* TlBiF4 (space group P2_1/m, No. 11): PBE0 clamped-ion dielectric permittivity ε(∞) 3.28, lowest optical phonon frequency ω_opt(Γ) -60 cm-1, ω_max(Γ) with LO–TO splitting 404 cm-1
* Ba2Nb2TeO10 (space group Pbca): r2SCANh clamped-ion dielectric permittivity ε(∞) 3.66, lowest optical phonon frequency ω_opt(Γ) 43 cm-1, ω_max(Γ) with LO–TO splitting 905 cm-1
* orthorhombic barium plumbate: r2SCAN0 clamped-ion dielectric permittivity ε(∞) 5.06, lowest optical phonon frequency ω_opt(Γ) 51 cm-1, ω_max(Γ) with LO–TO splitting 695 cm-1
* HgBeS2 (space group I-42d, No. 122): HSEsol clamped-ion dielectric permittivity ε(∞) 6.35, lowest optical phonon frequency ω_opt(Γ) 49 cm-1, ω_max(Γ) with LO–TO splitting 589 cm-1
* Sc11Nb3O24 (space group P1, No. 1): hybrid DFT (HSE06) clamped-ion dielectric permittivity ε(∞) 4.43, lowest optical phonon frequency ω_opt(Γ) 66 cm-1, ω_max(Γ) with LO–TO splitting 829 cm-1
* CdInCrS4 (space group Imma, No. 74): PBEsol+U, on the structure from r2SCAN clamped-ion dielectric permittivity ε(∞) 8.29
* Mg2HgSe3 (space group Cc, No. 9): HSEsol clamped-ion dielectric permittivity ε(∞) 5.44, lowest optical phonon frequency ω_opt(Γ) 31 cm-1, ω_max(Γ) with LO–TO splitting 325 cm-1
* chalcopyrite ZGP (space group I-42d, No. 122): r2SCANh clamped-ion dielectric permittivity ε(∞) 9.77, lowest optical phonon frequency ω_opt(Γ) 103 cm-1, ω_max(Γ) with LO–TO splitting 411 cm-1 [experiment: electronic permittivity 10.07 (chalcopyrite)]
* monocalcium aluminate-II: r2SCANh clamped-ion dielectric permittivity ε(∞) 2.74, lowest optical phonon frequency ω_opt(Γ) 76 cm-1, ω_max(Γ) with LO–TO splitting 946 cm-1
* Li4FeSi2O7 (space group Cc, No. 9): HSE06, on the structure from r2SCAN+U clamped-ion dielectric permittivity ε(∞) 2.74
* Ba3CrO6 (space group Cmc2_1, No. 36): DFT (r2SCAN) clamped-ion dielectric permittivity ε(∞) 3.99, lowest optical phonon frequency ω_opt(Γ) 36 cm-1, ω_max(Γ) with LO–TO splitting 930 cm-1, lowest polar phonon frequency 58 cm-1, static birefringence 0.801
* perovskite MnVO3: HSE06, on the structure from r2SCAN+U clamped-ion dielectric permittivity ε(∞) 6.69
* Mg3ZnO4 (space group I4/mmm): DFT (r2SCAN) clamped-ion dielectric permittivity ε(∞) 3.41, lowest optical phonon frequency ω_opt(Γ) 201 cm-1, ω_max(Γ) with LO–TO splitting 687 cm-1
* lithium nickel silicate (Li2NiSiO4) (space group Pmn2_1, No. 31): HSE06, on the structure from r2SCAN+U clamped-ion dielectric permittivity ε(∞) 2.94
* alpha-strontium pyrovanadate (space group P-1, No. 2): hybrid DFT (HSE06) clamped-ion dielectric permittivity ε(∞) 3.22, lowest optical phonon frequency ω_opt(Γ) 42 cm-1, ω_max(Γ) with LO–TO splitting 1003 cm-1
* K2ZnSi2O6 (space group C222_1, No. 20): DFT (r2SCAN) clamped-ion dielectric permittivity ε(∞) 2.55, lowest optical phonon frequency ω_opt(Γ) 40 cm-1, ω_max(Γ) with LO–TO splitting 1079 cm-1, lowest polar phonon frequency 40 cm-1, static birefringence 0.46
* NdZn3P3 (space group P6_3/mmc, No. 194): hybrid DFT (HSE06) clamped-ion dielectric permittivity ε(∞) 11.40, lowest optical phonon frequency ω_opt(Γ) -17 cm-1, ω_max(Γ) with LO–TO splitting 355 cm-1
* PbTi2O6 (space group P-31m): B3LYP clamped-ion dielectric permittivity ε(∞) 6.13, lowest optical phonon frequency ω_opt(Γ) -37 cm-1, ω_max(Γ) with LO–TO splitting 723 cm-1
* barium digermanate (BaGe2O5) (space group Cmce, No. 64): DFT (r2SCAN) clamped-ion dielectric permittivity ε(∞) 3.77, lowest optical phonon frequency ω_opt(Γ) 46 cm-1, ω_max(Γ) with LO–TO splitting 890 cm-1
* La3Ga5ZrO14 (space group P321, No. 150): DFT (r2SCAN) clamped-ion dielectric permittivity ε(∞) 3.86, lowest optical phonon frequency ω_opt(Γ) 29 cm-1, ω_max(Γ) with LO–TO splitting 752 cm-1, mean polar phonon frequency 39 cm-1
* alpha-rubidium azide: r2SCANh clamped-ion dielectric permittivity ε(∞) 2.42, lowest optical phonon frequency ω_opt(Γ) 69 cm-1, ω_max(Γ) with LO–TO splitting 2189 cm-1
* InGaTeO6 (space group P321, No. 150): DFT (r2SCAN) clamped-ion dielectric permittivity ε(∞) 3.99, lowest optical phonon frequency ω_opt(Γ) 110 cm-1, ω_max(Γ) with LO–TO splitting 776 cm-1
* calcium magnesium oxide (CaMgO2) (space group R-3m, No. 166): DFT (r2SCAN) clamped-ion dielectric permittivity ε(∞) 3.38, minimum optical vibrational frequency 211 cm-1, ω_max(Γ) with LO–TO splitting 638 cm-1
* GaTiF6 (space group P-1, No. 2): HSE06, on the structure from r2SCAN+U clamped-ion dielectric permittivity ε(∞) 2.23
* CuMg2GaS4 (space group Pmn2_1, No. 31): B3LYP clamped-ion dielectric permittivity ε(∞) 4.69, lowest optical phonon frequency ω_opt(Γ) 61 cm-1, ω_max(Γ) with LO–TO splitting 405 cm-1
* Cd2ZnSe3 (space group Imm2, No. 44): HSEsol clamped-ion dielectric permittivity ε(∞) 6.22, lowest optical phonon frequency ω_opt(Γ) 46 cm-1, ω_max(Γ) with LO–TO splitting 236 cm-1
* wolframite-type magnesium tungsten oxide (space group P2/c, No. 13): r2SCAN+U clamped-ion dielectric permittivity ε(∞) 4.06, lowest optical phonon frequency ω_opt(Γ) 101 cm-1, ω_max(Γ) with LO–TO splitting 924 cm-1, mean polar phonon frequency 305 cm-1
* monoclinic lanthanum tantalate: r2SCANh clamped-ion dielectric permittivity ε(∞) 4.47, lowest optical phonon frequency ω_opt(Γ) 36 cm-1, ω_max(Γ) with LO–TO splitting 880 cm-1 [experiment: electronic permittivity 4.63 (monoclinic P21/c, ceramic, 300 K, infrared reflectivity fit)]
* zinc blende quicklime: hybrid DFT (HSE06) clamped-ion dielectric permittivity ε(∞) 2.90, lowest optical phonon frequency ω_opt(Γ) 378 cm-1, ω_max(Γ) with LO–TO splitting 571 cm-1 [experiment: CaO (NaCl type, Fm-3m): electronic permittivity 3.28]
* PbPr2Se4 (space group I-42d, No. 122): DFT (r2SCAN) clamped-ion dielectric permittivity ε(∞) 10.21
* wurtzite AlN (space group P63mc): DFT (r2SCAN) clamped-ion dielectric permittivity ε(∞) 4.20, lowest optical phonon frequency ω_opt(Γ) 250 cm-1, ω_max(Γ) with LO–TO splitting 924 cm-1 [experiment: electronic permittivity 4.6]
* MgHgO2 (space group R-3m, No. 166): r2SCANh clamped-ion dielectric permittivity ε(∞) 4.57, lowest optical phonon frequency ω_opt(Γ) 137 cm-1, ω_max(Γ) with LO–TO splitting 763 cm-1